## rhombohedral In2Hf2C (R-3m), -1.5% biaxial strain in the (0001) plane
HSE12s results
N(E) within ~0.2 eV of E_F: 0.323 states/eV per atom

## rock-salt CdTe (Fm-3m)
vdW-DF3-opt2 results
computed E_g: 0.00 eV
measured: CdTe (phase not stated): band gap 1.44 eV (298 K, one of two phases listed, phase not identified)

## CsGeTaS5 (P-1), +1.2% biaxial strain in the (001) plane
r2SCAN results
a: 7.171 Å
cell length b: 7.564 Å
c-axis length: 9.347 Å
density: 4.067 g cm⁻³
⟨d_NN⟩: 2.417 Å
minimum distance from Ta to its nearest neighbors: 2.303 Å
measured: CsGeTaS5 (P-1): a = 7.012, b = 7.202, c = 9.267 Å (cell quoted from ICSD entry 417875, on the paper's own axes); unstrained CsGeTaS5 (triclinic, P-1): density 4.363 g/cm³ (calculated from X-ray cell)

## Nb5Pt2 (I4/mmm)
HSE06 results
E_f: -0.40 eV atom⁻¹